When H_i in BaAl3 in I41/amd, no. 141 is calculated with r2SCAN, the binding energy Eb of one inserted H atom is 0.56 eV, the excess volume of the cell with one added H atom over the pristine cell is -0.8 Å3 and the change in total cell magnetisation on addition of one hydrogen atom is 0.00 μ_B.
When alpha-hafnium diantimonide is calculated with r2SCAN, the volume per atom is 24.3 A^3/atom. As measured, it has a volume of 24.00 Å³/atom (diffraction).
When the (001) surface of Zr2RuPtAs2 in P21/m is calculated with PET-MAD, on structures that it relaxed and DFT didn't (remark: on (001), nearest to Pt and Zr), the activation energy for dissociative chemisorption of N2(g) (ML potential energies and geometries) is 1.36 eV, the MLIP activation barrier Ea for dissociation of adsorbed N2 at MLIP-optimized geometries is 2.11 eV and the MLIP transition-state energy for N2 dissociation on MLIP-relaxed structures is 1.36 eV.
We ran r2SCAN on TbNi2Si2 in I4/mmm, no. 139 and found that its heat of formation is -0.88 eV atom⁻¹.